Formula	Symmetry	System	Theory	Remark	Result	measured
hcp metallic rhodium	P6_3/mmc	+2.4% uniaxial strain along [11-20]	PBE	-	calculated bandgap energy 0.0 eV	unstrained Rh (phase not stated): band gap = 0 eV (a metal, no gap)
rutile ZnF2	P42/mnm	-	PBEsol+D3	-	calculated direct band gap 3.380 eV	band gap = 7.0 eV
HfZrNb2O8	C222	-	PBEsol	doubtful: it includes the strain energy of another functional's geometry	E_f -3.0 eV atom⁻¹	-
rock-salt SnSb	Fm-3m	-	r2SCAN	-	volume 29 Å3/atom	volume = 28.79 Å³/atom (diffraction)
RbCa4AsO3	P-6m2	+1.6% uniaxial strain along [0001], other dimensions held	HSE06@PBE	-	calculated direct band gap 2.399 eV	-
gallium sesquisulfide	R-3c	-	HSE06@PBE	-	calculated bandgap energy 1.5 eV	Ga2S3 (monoclinic, Cc): band gap = 3.05 eV (single crystal, 300 K, thermoreflectance)
Mg2CdZn5Se8	R3m	-	MS2	-	reciprocal of the direction-averaged inverse hole effective mass 0.488 m₀	-
TlSe-type InGaSe2	I4/mcm	-4.5% biaxial strain in the (100) plane	mBJ	doubtful: the gap is so narrow that the bands may be crossed or inverted	calculated direct band gap 0.186 eV	-
Ga3Ge2	P4/mbm	-	PBE	doubtful	density of states N(E) averaged over approximately EF ± 0.2 eV 0.391 states/eV per atom	-
PbCd4Se5	Imm2	+0.75% biaxial strain in the (010) plane	WC	-	calculated direct band gap 1.319 eV	-
antimony sulfide bromide	Pnma	on the lattice of SbSI	rev-vdW-DF2	doubtful	reciprocal of the direction-averaged inverse hole effective mass 1.020 m₀	-
BiSbSe2Te	-	nanosheet, +1.5% biaxial strain in its plane	HSE06@PBE	-	calculated bandgap energy 1.3 eV	-
Zr3Ag	Pm-3m	-	r2SCAN	-	volume 21 Å3/atom	Zr3Ag (P4/mmm): volume = 20.78 Å³/atom (diffraction)
GaIn2As3	Cmcm	at 6 GPa	WC	-	density of states N(E) averaged over approximately EF ± 0.4 eV 0.468 states/eV per atom	-
1T'-tantalum(IV) telluride	-	-1.5% biaxial strain in the (001) plane	LDA	-	density of states N(E) averaged over approximately EF ± 0.2 eV 0.364 states/eV per atom	-
GeAs2S2Te2	Imm2	-	PET-OMat-S (machine-learned potential)	-	volume 26 Å3/atom	-